Simulation summary

Compound & Space group & System & Functional & Remark & Result & expt. \\
\hline
AuCu3-type YSn3 & Pm-3m & -2.4% uniaxial strain along [111] & DFT (PBEsol) & - & mean Fermi velocity 7.050 10⁵ m/s; energy relative to the unstrained cell 3.699 meV/atom; uniaxial stress, positive in tension -1.966 GPa & - \\
NiMgZn2 & P4/mmm & - & DFT (LDA) & doubtful & mean Fermi velocity 7.048 10⁵ m/s & - \\
YAlO3 & R-3c & +3% biaxial strain in the (0001) plane & DFT (PBE) & doubtful & static dielectric constant 67.5 & unstrained YAlO3 (phase not stated): static permittivity = 16 (77 K, at 10 GHz) \\
NiPdGe2 & Pmn2_1 & - & DFT (PBE) & - & volume 15.2 Å³ per atom & - \\
TaAs & I41md & - & DFT (PBE) & - & elastic constant C44 76.08 GPa & - \\
ordered AlAs0.5Sb0.5 & R3m & -1% uniaxial strain along [11-20] & PET-MAD-S 1.6 (machine-learned potential) & - & energy relative to the unstrained cell 0.720 meV/atom; uniaxial stress, positive in tension -0.855 GPa & - \\
Ga2ScYO6 & P2_1/c & -2% biaxial strain in the (001) plane & DFT (LDA) & - & hole mass (harmonic mean over directions) 1.163 m_e & - \\
SnZnNa & P6_3/mmc & - & DFT (PBE) & - & volume 23.2 Å³ per atom & - \\
GeBi2Sb2Te7 & P3m1 & +1.5% biaxial strain in the (0001) plane & rev-vdW-DF2 & - & lattice constant a 4.411 Å; lattice constant c 23.43 Å; density 6.843 g/cm³; mean distance to the nearest neighbour 3.071 Å; shortest distance from Sb to its first shell of neighbours 3.048 Å; longest distance from Sb to its first shell of neighbours 3.211 Å & - \\
MgLi & P-6m2 & +1.5% biaxial strain in the (10-10) plane, other dimensions held & DFT (PBEsol) & - & density of states within about 0.2 eV of the Fermi level 0.485 states/eV per atom; mean Fermi velocity 8.266 10⁵ m/s; energy relative to the unstrained cell 1.545 meV/atom; mean in-plane stress, positive in tension 0.784 GPa & - \\
AlSb & F-43m & +3% biaxial strain in the (111) plane & RPBE & - & calculated smallest direct gap 0.664 eV & unstrained AlSb (F-43m): smallest direct gap = 2.22 eV (300 K, optical) \\
LiCaN & Pnma & +2% biaxial strain in the (001) plane & vdW-DF & - & energy relative to the unstrained cell 5.087 meV/atom; mean in-plane stress, positive in tension 2.654 GPa & - \\
Tm6Ni13Cu4 & Im-3m & - & DFT (PBE) & - & volume 14.9 Å³ per atom & - \\
Al5BN3P3 & Cm & at 12 GPa & DFT (r2SCAN) & - & density of states within about 0.4 eV of the Fermi level 0.133 states/eV per atom & - \\
AlAuCa6 & C2/m & - & WC & - & density of states within about 0.2 eV of the Fermi level 1.017 states/eV per atom & - \\
hexagonal CdS & - & - & DFT (PBEsol) & - & calculated band gap 0.98 eV & band gap = 2.42 eV (wurtzite, at Γ) \\
NbAlO4 & Cmmm & - & HSE06@PBE & - & calculated band gap 3.39 eV & - \\
Zn5MgO6 & Cm & +3.6% uniaxial strain along [001] & HSE06@PBE & - & calculated band gap 2.72 eV & - \\
MoSSe & P-6m2 & +0.8% biaxial strain in the (0001) plane & PBE+D3(BJ) & doubtful & mean electronic relative permittivity 13.90 & - \\
Ga2AlAsSb2 & P3m1 & - & WC & - & volume 26.9 Å³ per atom & - \\
B2 RuGa & Pm-3m & - & DFT (PBE) & - & bulk modulus 203 GPa & - \\
MgO & P4_2/mnm & -1% uniaxial strain along [001] & DFT (PBE) & - & hole mass (harmonic mean over directions) 2.032 m_e; energy relative to the unstrained cell 0.537 meV/atom; uniaxial stress, positive in tension -1.320 GPa & - \\
Au3KO2 & P-3m1 & - & DFT (PBE) & - & mean electron effective mass 1.20 electron masses & - \\
AlAgO2 & P3m1 & - & LAK & doubtful: it includes the strain energy of another functional's geometry & formation energy -1.83 eV per atom & - \\
TaNbN2 & Imm2 & - & RPBE & doubtful & density of states within about 0.2 eV of the Fermi level 0.056 states/eV per atom & - \\
KYInTaO6 & P4mm & - & MACE-MPA-0+D3(BJ) (machine-learned potential) & - & formation energy -2.70 eV per atom & - \\
CrPCl & - & two-dimensional (2D) nanosheet & HSEsol & doubtful & ionization potential 6.99 eV & - \\
In2Pt & Fm-3m & at 3 GPa & DFT (LDA) & - & density of states within about 0.2 eV of the Fermi level 0.372 states/eV per atom; mean Fermi velocity 11.53 10⁵ m/s & - \\
FeVO4 & Cmcm & - & DFT (r2SCAN) & not the ground state & largest spin moment on one atom 4.127 μB & FeVO4 (P-1): ordered moment = 4.51 μB (for Fe, the largest of three sites, along the ellipse's major axis, at 2 K, by neutron diffraction) \\
HfMoCN & P-6 & at 8 GPa & DFT (r2SCAN) & - & change in volume -2.813 % & - \\
LaPbBaPO6 & F-43m & +1% biaxial strain in the (001) plane & DFT (PBEsol) & - & energy relative to the unstrained cell 2.236 meV/atom; mean in-plane stress, positive in tension 2.876 GPa & - \\
AuCoFe2 & P4/mmm & -4.5% biaxial strain in the (110) plane & SevenNet-l3i5 (machine-learned potential) & doubtful: it relaxed to a cell whose proportions differ from the given one's by over 8% & energy relative to the unstrained cell 47.64 meV/atom; mean in-plane stress, positive in tension -13.20 GPa & - \\